Calculated properties

When Ag3Cu3Sn2 [Amm2] is calculated with DFT-PBE, the volume is 17.2 Å³ per atom. We ran DFT (r2SCAN) on orthorhombic RbNiBiF$_6$ [No. 74] and found that its largest spin moment on one atom is 1.750 μB. When orthorhombic GeSiSb$_2$Cl$_2$ [No. 25] is calculated with r2SCAN+D3(BJ), the formation energy is 0.03 eV per atom. We ran DFT (LDA) on rhombohedral Cd$_2$SnGeO$_6$ [No. 146] (+2.4% biaxial strain in the (0001) plane, other dimensions held) and found that its hole mass (harmonic mean over directions) is 2.859 m_e. We ran RPBE on a two-dimensional structure of MnBiAlTe$_4$ (remark: doubtful) and found that its work function is 4.89 eV. When monoclinic Hf$_3$Zr$_3$Ti$_2$O$_{16}$ [No. 5] is calculated with LAK (remark: doubtful: it includes the strain energy of another functional's geometry), the formation energy is -3.73 eV per atom. We ran DFT-PBE on orthorhombic Hf$_2$WTaO$_8$ [No. 65] (-3% biaxial strain in the (001) plane) and found that its density of states within about 0.4 eV of the Fermi level is 0.529 states/eV per atom. We ran PET-OMat-S+D3(BJ) (machine-learned potential) on orthorhombic ScHS$_2$ [No. 36] (remark: without LO-TO splitting) and found that its highest zone-center phonon frequency is 2474 cm⁻¹. When La2O2Se [P-3m1] (+1% biaxial strain in the (10-10) plane) is calculated with HSE06@PBE, the calculated band gap is 3.41 eV. We ran DFT-PBEsol on Fe5Pt3Ni2 [P4/mmm] and found that its density of states within about 0.2 eV of the Fermi level is 0.742 states/eV per atom, its spin polarisation near the Fermi level is -47.66 % and its largest spin moment on one atom is 2.782 μB. When anti-Ruddlesden–Popper Ca$_4$Bi$_2$O is calculated with DFT-PBEsol, the calculated smallest direct gap is 1.033 eV. We ran DFT-PBEsol on hexagonal SrFCl [No. 194] (on the lattice of SrFBr) and found that its mean distance to the nearest neighbour is 2.688 Å and its mean distance from the Cl site to its 12 nearest neighbours is 3.277 Å. We ran DFT-PBEsol on orthorhombic SrBiO$_2$I [No. 63] (+1% biaxial strain in the (010) plane) and found that its static dielectric constant is 14.3. When orthorhombic KLaPt$_2$Sb$_2$ [No. 25] (-0.5% biaxial strain in the (001) plane) is calculated with PET-OMat-S (machine-learned potential), the volume is 26.9 Å³ per atom. When alpha-Ge (at 2.5 GPa) is calculated with DFT-PBE, the enthalpy relative to the R-3 structure is -104.2 meV/atom. When NaNO2 [Imm2] (+1.6% uniaxial strain along [001]) is calculated with MACE-MPA-0+D3(BJ) (machine-learned potential), the energy relative to the unstrained cell is 0.685 meV/atom and the uniaxial stress, positive in tension is 0.990 GPa. We ran DFT-PBE on hcp Re (-1.6% uniaxial strain along [1-100]) and found that its mean transverse strain is 0.462 %. When trigonal In$_2$GaAl$_3$N$_6$ [No. 157] (+2.4% uniaxial strain along [0001]) is calculated with DFT-PBE, the hole mass (harmonic mean over directions) is 0.437 m_e, the energy relative to the unstrained cell is 6.305 meV/atom and the uniaxial stress, positive in tension is 6.862 GPa. We ran DFT-PBE on orthorhombic Ga$_3$AlP$_3$Sb [No. 38] and found that its formation energy is -0.31 eV per atom. We ran DFT-PBE on cubic GeSi$_7$ [No. 215] and found that its calculated smallest direct gap is 0.420 eV. We ran DFT-PBE on tetragonal CuFeSe$_2$ [No. 111] and found that its density of states within about 0.4 eV of the Fermi level is 0.315 states/eV per atom and its largest spin moment on one atom is 3.089 μB. As measured, unstrained CoCrO4 (Cmcm) has a volume of 11.92 Å³/atom (diffraction). We ran MACE-MPA-0 (machine-learned potential) on CoCrO4 [Cmcm] (+2.4% biaxial strain in the (010) plane) and found that its volume is 13.1 Å³ per atom. We ran PBE+D3(BJ) on trigonal TiReS$_3$Se [No. 156] and found that its volume is 18.0 Å³ per atom. We ran HSE06@PBE on monoclinic MgZnAs$_2$O$_7$ [No. 5] and found that its calculated band gap is 4.50 eV.